{"compound": "CaTaO₃", "space_group": "#140", "system": "same cell size and shape as CaRuO₃", "method": "PBE", "average nearest-neighbor distance [Å]": 2.076, "mean Ta-site bond distance (CN = 6) [Å]": 1.990}
{"compound": "Pb5C3Ge2", "space_group": "R3m", "system": "at 2 GPa", "method": "PBE", "mean density of states in a window of roughly ±0.2 eV centred on EF [states/eV per atom]": 0.293}
{"compound": "VBO₃ (vanadium borate)", "space_group": "#167", "system": "same cell size and shape as AlBO₃", "method": "LDA", "mean density of states in a window of roughly ±0.2 eV centred on EF [states/eV per atom]": 0.345, "spin polarization around the Fermi energy [%]": 100, "largest single-site spin moment (m_max) [μB]": 1.847}
{"compound": "ScIn₂AlO₆", "space_group": "#8", "system": "under biaxial strain of +2% in the (010) plane", "method": "LDA", "harmonic mean of the directional hole effective masses [m_e]": 2.605, "⟨σ∥⟩ (tension positive) [GPa]": 6.641}
{"compound": "CoNiO₂", "space_group": "#10", "method": "PBEsol", "remark": "doubtful: the run may have ended in a false, metastable or unconverged electronic or spin state", "mean density of states in a window of roughly ±0.4 eV centred on EF [states/eV per atom]": 0.975}
{"compound": "AlAs (aluminum arsenide)", "measured": "band gap 2.16 eV (298 K)", "method": "GW (G₀W₀@PBE)", "computed Eg [eV]": 2.06}
{"compound": "double perovskite barium iron molybdate", "space_group": "#225", "measured": "saturation moment per atom 0.36 μB (powder, SQUID magnetometry)", "method": "LAK", "net spin moment [μB per atom]": 0.40}
{"compound": "ordered Hf₀.₂₅Ti₀.₇₅Si₂", "space_group": "#21", "method": "TPSS", "computed Eg [eV]": 0.00}
{"compound": "InCu₂BiSb₂", "space_group": "#160", "method": "PET-OMat-S (machine-learned potential)", "remark": "without LO-TO splitting", "maximum zone-center phonon frequency (no LO-TO splitting) [cm-1]": 154}
{"compound": "TiMoN₂", "space_group": "#166", "system": "at 6 GPa", "method": "PBE", "change in cell volume [%]": -1.878}
{"compound": "rock-salt calcium sulfide", "space_group": "#225", "measured": "band gap 4.41 eV", "method": "GW (G₀W₀@LDA)", "computed Eg [eV]": 4.21}
{"compound": "InGa₃Te₂Se₂", "space_group": "#156", "system": "(0001) biaxial strain, ε∥ = -2.4%, ε⊥ = 0", "method": "PBE+D3(BJ)", "average nearest-neighbor distance [Å]": 2.560, "minimum distance from In to its nearest neighbors [Å]": 2.598, "longest center-to-vertex distance in the In coordination polyhedron [Å]": 2.630}
{"compound": "RuCoAl2", "space_group": "P4mm", "method": "PBEsol", "formation energy [eV per atom]": -0.61}
{"compound": "NbS₂ (niobium disulfide)", "system": "2D form", "method": "LDA", "mean density of states in a window of roughly ±0.2 eV centred on EF [states/eV per atom]": 0.614}
{"compound": "In2AlP2As", "space_group": "P3m1", "method": "WC", "computed Eg [eV]": 0.69}
{"compound": "InVSe₄", "space_group": "#14", "system": "NM calculation", "method": "LDA", "mean density of states in a window of roughly ±0.4 eV centred on EF [states/eV per atom]": 0.694}
{"compound": "CaCdO2", "space_group": "P4/mmm", "method": "LAK", "remark": "without LO-TO splitting", "maximum zone-center phonon frequency (no LO-TO splitting) [cm-1]": 413}
{"compound": "SnGeS₃Se", "space_group": "#156", "method": "PBE+D3(BJ)", "a-axis lattice constant [Å]": 3.579, "lattice parameter c [Å]": 11.69, "density ρ [g/cm^3]": 4.692, "average nearest-neighbor distance [Å]": 2.532}
{"compound": "Sr2TiPbO6", "space_group": "P4/mmm", "method": "MACE-MPA-0 (machine-learned potential)", "arithmetic mean of the Voigt and Reuss shear moduli [GPa]": 73.83, "aggregate Young's modulus Y (VRH) [GPa]": 186.4, "elastic stiffness c11 [GPa]": 250.9, "elastic stiffness c12 [GPa]": 70.73, "elastic stiffness c13 [GPa]": 70.17, "elastic stiffness c33 [GPa]": 254.8}
{"compound": "BiIn2GaSe6", "space_group": "R3", "method": "GLLB-SC", "harmonic mean of the directional hole effective masses [m_e]": 0.639}
{"compound": "ordered W₀.₅Mo₀.₅O₃", "system": "2D form, biaxial in-plane strain ε = +2%", "method": "r²SCAN", "average nearest-neighbor distance [Å]": 1.779, "thickness excluding van der Waals radii [Å]": 6.217, "minimum distance from Mo to its nearest neighbors [Å]": 1.669, "longest center-to-vertex distance in the Mo coordination polyhedron [Å]": 2.170}
{"compound": "W", "space_group": "Im-3m", "measured": "volume 15.85 Å³/atom (diffraction)", "method": "PBEsol", "atomic volume [Å^3/atom]": 15.7}
{"compound": "BiScAlN₃", "space_group": "#156", "method": "PBEsol", "atomic volume [Å^3/atom]": 11.9}
{"compound": "SrAl₂TiO₆", "space_group": "#123", "method": "PBEsol", "elastic stiffness c13 [GPa]": 98.49, "elastic stiffness c33 [GPa]": 381.1, "elastic stiffness c44 [GPa]": 119.4, "νH": 0.234, "polycrystalline P-wave velocity [km/s]": 8.746, "aggregate shear-wave velocity VS [km/s]": 5.153}